crystal & space group & system & functional & remark & result & experiment \\
\hline
As1 Ga1 In3 Sb3 & R3m, rhombohedral & - & PET-MAD-S 1.6 (machine-learned potential) & without LO-TO splitting & highest zone-center phonon frequency 213 cm-1 & - \\
Al3 Ga1 O8 Zn2 & R$\bar{3}$m, rhombohedral & +2.4% (0001) biaxial strain & DFT-r2SCAN & - & lowest optical phonon at the zone centre (negative if imaginary) 179.6 cm⁻¹; mean lattice thermal conductivity at 300 K 19.01 W/(m K); lattice thermal conductivity across the c axis at 300 K 18.20 W/(m K); lattice thermal conductivity along the c axis at 300 K 20.64 W/(m K); mean lattice thermal conductivity at 300 K with a single isotope of each element 19.39 W/(m K) & - \\
Hf1 O6 Sc2 Zn1 & R3, rhombohedral & - & MACE-MPA-0+D3(BJ) (machine-learned potential) & - & elastic constant C44 57.97 GPa; Poisson's ratio (Hill average) 0.328; longitudinal speed of sound in a polycrystal 6.302 km/s; transverse speed of sound in a polycrystal 3.190 km/s; elastic Debye temperature 468.7 K & - \\
Ag1 Ga1 Te2 & I$\bar{4}$2d, tetragonal & applied [100]–[001] shear of +2.4% & DFT-HSE06 & - & calculated smallest direct gap 1.169 eV; energy relative to the unstrained cell 1.382 meV/atom; shear stress 0.597 GPa & unstrained Ag1 Ga1 Te2 (chalcopyrite, I-42d): band gap = 1.35 eV \\
AuNi2In & I-4m2 & - & DFT-HSE06 & - & calculated band gap 0.00 eV & - \\
Ru3Ir & P63/mmc & - & DFT-r2SCAN & - & formation energy -0.06 eV/atom & - \\
Mn1 Rh2 Sc1 & P4/mmm, tetragonal & - & HSE12s & - & net magnetic moment 1.21 μB/atom & - \\
Ba1 Si2 & P6$_{3}$/mmc, hexagonal & at the lattice parameters of SrSi$_{2}$ & AM05 & - & density of states within about 0.4 eV of the Fermi level 0.339 states/eV per atom & - \\
Ir2 La2 Pd1 & C2/m, monoclinic & - & DFT-r2SCAN & - & density of states within about 0.4 eV of the Fermi level 0.545 states/eV per atom; highest zone-centre vibration of the computed cell 184.1 cm⁻¹ & - \\
ordered Mg$_{0.5}$Hg$_{0.5}$S & R$\bar{3}$m, rhombohedral & +1% (0001) biaxial strain & PET-OMAD-S+D3(BJ) (machine-learned potential) & - & volume 23.0 Å³/atom & - \\
Pb3HgTe4 & P4/mmm & - & r²SCAN+rVV10 & doubtful: it includes the strain energy of another functional's geometry & formation energy -0.36 eV/atom & - \\
O6 P1 Pb1 Pt1 & P312, trigonal & - & MACE-MPA-0 (machine-learned potential) & - & shear modulus (Hill average) 45.86 GPa; Young's modulus (Hill average) 117.3 GPa; elastic constant C11 223.4 GPa; elastic constant C12 96.06 GPa; elastic constant C13 42.06 GPa; elastic constant C33 91.13 GPa & - \\
C5 Ti4 W1 & P$\bar{6}$m2, hexagonal & - & DFT-PBEsol & - & volume 10.4 Å³/atom & - \\
Ga1 Li1 Te2 & P$\bar{4}$m2, tetragonal & - & PET-MAD-S 1.6+D3(BJ) (machine-learned potential) & without LO-TO splitting & highest zone-center phonon frequency 366 cm-1 & Ga1 Li1 Te2 (I-42d): highest zone-centre phonon = 340 cm⁻¹ (Raman and infrared spectra) \\
ordered Sn$_{0.2}$Si$_{0.8}$C & Imm2, orthorhombic & - & DFT-HSE06 & - & mean electron effective mass 0.29 m_e & - \\
Mg2ZrN2 & P-3m1 & - & SG4 & - & density of states within about 0.2 eV of the Fermi level 0.249 states/eV per atom & - \\